DFT results

Compound  Symmetry  Case  Theory  Result  experiment
RbNa3O2  P6/mmm  -  PBE  lowest zone-centre optic mode frequency (negative when imaginary) -65.48 cm-1  -
tetragonal SrFeCO2  P4/mmm, no. 123  -  CHGNet 0.3.0 (machine-learned potential)  lowest zone-centre optic mode frequency (negative when imaginary) -730.3 cm-1  -
tetragonal magnesium ditantalate (MgTa2O6)  P42/mnm, no. 136  -  PBEsol  lowest zone-centre optic mode frequency (negative when imaginary) 38.41 cm-1; mean clamped-ion dielectric constant 5.176; directionally averaged long-wavelength refractive index 2.275; Δn (n_e − n_o) 0.103  refractive index = 2.18 (along c, direct focusing in a polarizing microscope)
trigonal Li3LaBi2  P-3m1, no. 164  -  RPBE  lowest zone-centre optic mode frequency (negative when imaginary) 58.39 cm-1  -
orthorhombic Ga3AlP3Sb  Pmm2, no. 25  -  PET-OMAD-S (machine-learned potential)  lowest zone-centre optic mode frequency (negative when imaginary) 59.75 cm-1  -
cubic RePtSb  F-43m, no. 216  -  SevenNet-0 (machine-learned potential)  lowest zone-centre optic mode frequency (negative when imaginary) 63.36 cm-1  -
cadmium(II) oxide (CdO)  -  2D sheet  PBEsol  lowest zone-centre optic mode frequency (negative when imaginary) 73.05 cm-1  -
trigonal InGaP2  P3m1, no. 156  under biaxial strain of +1.2% in the (0001) plane  PET-MAD-S 1.6 (machine-learned potential)  lowest zone-centre optic mode frequency (negative when imaginary) 67.24 cm-1  -